When Hf3TiN4 in Pm-3m is calculated with PET-OMAD-S (machine-learned potential), the bulk modulus is 248 GPa. When Al3P2As in #156 is calculated with GGA-PBE, the bulk modulus is 77 GPa. When NaCl-type calcium sulphide is calculated with GGA-PBE, the bulk modulus is 57 GPa. Measurements on CaS (Fm-3m) find a bulk modulus of 64 GPa (high-pressure equation of state). We ran PET-OMAD-S (machine-learned potential) on hexagonal-diamond Ge in P63/mmc and found that its bulk modulus is 60 GPa. In the lab, Ge (Fd-3m) shows a bulk modulus of 74 GPa (ultrasonic transit times to 6 GPa). We ran PET-OMAD-S (machine-learned potential) on Li2PtAl in #216 and found that its bulk modulus is 87 GPa. When ZnGeN2 in R-3m is calculated with GGA-PBEsol, the bulk modulus is 216 GPa. We ran PET-OMAD-S (machine-learned potential) on HfGeO4 in I41md and found that its bulk modulus is 211 GPa. In the lab, HfGeO4 (I41/a) shows a bulk modulus of 242 GPa (high-pressure angle-dispersive powder X-ray diffraction). We ran PET-OMAD-S (machine-learned potential) on Li2CuP in P63/mmc and found that its bulk modulus is 62 GPa.